Simulation summary

Q: What does OFR2 give for graphite (C) (space group P63/mmc)?
A: The volume per atom is 9 Å³/atom.
Experimentally, C (P63/mmc) has a volume of 8.82 Å³/atom (diffraction).

Task: estimate the rev-vdW-DF2 result for NaCl-type YbTe.
Answer: volume per atom 30 Å³/atom
In the lab, YbTe (Fm-3m) shows a volume of 32.25 Å³/atom (diffraction).